Calculated properties

CaLaCr₂O₆ [Pmn2₁]; r2SCAN+U; ∂E_g/∂p -10.4 meV/GPa; calculated change in band gap per unit volumetric strain 1.99 eV; calculated V(∂E_g^dir/∂V) 1.84 eV; logarithmic volume derivative of the magnetic moment 0.27; inverse volume compressibility 191 GPa
Fe₂IrPd [P4/mmm]; r²SCAN; volume 14 Å3/atom
Ca₂Rh₄InGe₃ [P-4m2]; r²SCAN; interband imaginary permittivity ε″ at 0.5 eV 85; interband imaginary permittivity ε″ at 0.75 eV 51; interband imaginary permittivity ε″ at 1 eV 35; interband imaginary permittivity ε″ at 1.25 eV 30; interband imaginary permittivity ε″ at 1.5 eV 22; interband imaginary permittivity ε″ at 2 eV 16
RbIO₃ (rubidium iodate) [Pmn2₁]; HSE; calculated minimum vertical gap between the valence and conduction bands 3.85 eV; calculated band-gap energy (incl. SOC) 3.76 eV; calculated SOC-corrected minimum direct gap 3.76 eV; vs experiment: RbIO3 (R3m): optical gap 4.0 eV (at an unstated temperature), band gap 4.0 eV (powder)
Ca2PtGeSi2 [Fmmm]; r²SCAN; volume 21 Å3/atom
PrCuSn2 [Cmcm]; r²SCAN; spectral width of the hyperbolic regime 0.00 eV; mean imaginary dielectric constant ε₂ due to interband transitions at wavelengths of 800 to 2500 nm 43
Ti₅CuGa₄ [P4/mmm]; r²SCAN; elastic stiffness C11 220 GPa; elastic stiffness C12 66.8 GPa; elastic stiffness C13 97.1 GPa; elastic stiffness C33 195 GPa; elastic stiffness C44 112 GPa; elastic stiffness C66 55.8 GPa
VTe2 [C2/m]; r2SCAN+rVV10; elastic stiffness C44 26.6 GPa; elastic stiffness C55 15.2 GPa; elastic stiffness C66 29.1 GPa; elastic stiffness C15 -2.4 GPa; elastic stiffness C25 -5.8 GPa; elastic stiffness C35 -12.3 GPa
LiUBrF₄ [C2/m]; r2SCAN+U; electron DOS mass m_de 26 mₑ; effective DOS N_c (T = 300 K) 3.3e+21 cm^-3; ΔE to next CB (same spin) 0.40 eV; density of states effective mass of holes 24 mₑ; valence band effective density of states N_v at 300 K 2.9e+21 cm^-3; VB1–VB2 splitting in the spin channel of the VBM 0.19 eV
NiZn₆ [Cmcm]; r²SCAN; minimum Ni–Zn interatomic distance 2.42 Å
Sc₅Mg₂Pd₂Au [P4/mbm]; r²SCAN; DOS at the Fermi level 0.57 per eV per atom
Eu₂Mo₃O₁₂ (europium molybdate) [Pba2]; r²SCAN; average atomic basin volume of europium from Bader analysis 15.4 Å3; average atomic basin volume of molybdenum from Bader analysis 11.4 Å3; average atomic basin volume of oxygen from Bader analysis 17.8 Å3
AgMgSnSe₄ [Imma]; r2SCAN+rVV10; unscreened Drude plasma energy 2.27 eV; minimum unscreened plasma energy over polarizations 1.36 eV; lowest bulk plasmon energy 16.48 eV; absorptance averaged over the solar spectrum in the opaque limit 70 %; visible light transmittance of a 10 nm film 71 %; spectral width of the hyperbolic regime 0.00 eV
C₉H₁₂N₄O [P-1]; r2SCAN+rVV10; calculated E_g 3.8 eV
TbCoC₂ [Amm2]; r²SCAN; optical dielectric constant (real part, 633 nm) 5.1; imaginary dielectric function ε_2(633 nm) 11
HoFeGe₂ [P2₁/m]; r²SCAN; V_zz(Fe) 3.10 ×10²¹ V/m²; η_Q(Fe) 0.47
Rb₂PbZnO₄ [I-4]; r²SCAN; average QTAIM charge of Rb 0.84 e; average QTAIM charge of Pb 1.86 e; average QTAIM charge of Zn 1.30 e; average QTAIM charge of O -1.21 e
NaFeW₂O₈ (sodium iron double tungstate) [P2/c]; r2SCAN+U; G 50.3 GPa; elastic modulus 129 GPa; ν 0.28; crystallographic density D_x 6.76 g/cm3; inverse volume compressibility 97.1 GPa; universal anisotropy factor A_U 0.75
Ta₂VO₆ [C2/m]; r2SCAN+U; convex hull distance ΔE_hull 91 meV/atom; crystallographic density D_x 7.48 g/cm3; formation energy E_f calculated with spin–orbit coupling (SOC) -2.937 eV atom⁻¹
CoRhAl₂ [P4/mmm]; r²SCAN; CIE L* 76; a* -1; yellowness (b*) 3; CIELAB chroma C* 3
Ra₂CuHgO₄ [P4/mmm]; r²SCAN; magnetic moment 0.0 μ_B/atom
EuInN [P4/nmm]; r²SCAN; magnetic moment 2.2 μ_B/atom
La₄SiTeSe₂ [P2/m]; r2SCAN+rVV10; minimum La–Si interatomic distance 3.03 Å; minimum La–Se interatomic distance 3.04 Å; minimum La–Te interatomic distance 3.19 Å
TiNb₃Fe₈ [R3m]; r²SCAN; average QTAIM charge of Ti 1.32 e; average QTAIM charge of Nb 0.81 e; average QTAIM charge of Fe -0.47 e
PbScInBr₆ [P312]; r2SCAN+rVV10; volume 35 Å3/atom
Ba₂In₃Ge₂ [C2/m]; r²SCAN; volume-specific absorption cross-section σ_abs/V of a small sphere in H₂O (400–700 nm) 17 μm²/μm³; volume-specific absorption cross-section σ_abs/V of a small sphere in H₂O (700–1350 nm) 4.4 μm²/μm³
In₄Sn₂Bi₅ [C2/m]; r2SCAN+rVV10; interband imaginary permittivity ε″ at 0.5 eV 162; interband imaginary permittivity ε″ at 0.75 eV 97; interband imaginary permittivity ε″ at 1 eV 68; interband imaginary permittivity ε″ at 1.25 eV 51; interband imaginary permittivity ε″ at 1.5 eV 38; interband imaginary permittivity ε″ at 2 eV 23
PuGa4 [Imma]; r²SCAN; interband imaginary permittivity ε″ at 3 eV 18; interband imaginary permittivity ε″ at 5 eV 8.6
NiPt4Zn3 [I4/mmm]; r²SCAN; Ni 3d PDOS at E_F (states/eV/Ni atom) 0.88; Pt 5d PDOS at E_F (states/eV/Pt atom) 0.24; Zn 3d PDOS at E_F (states/eV/Zn atom) 0.007
RhBiSb [P2₁/c]; r²SCAN; number of electrons in occupied 4d states per Rh atom 8.4; barycentre of the filled part of the Rh 4d band referenced to the Fermi energy -2.74 eV; number of electrons in occupied 6s states per Bi atom 1.8; barycentre of the filled part of the Bi 6s band referenced to the Fermi energy -10.96 eV; number of electrons in occupied 6p states per Bi atom 3.1; barycentre of the filled part of the Bi 6p band referenced to the Fermi energy -2.84 eV
Mn₄FeCo₁₀Si₅ [R-3m]; r²SCAN; Fe magnetic moment 2.99 μB
Na₂Si₂O₅ (sodium disilicate) [P2₁/c]; r²SCAN; average QTAIM charge of Na 0.89 e; average QTAIM charge of Si 3.33 e; average QTAIM charge of O -1.69 e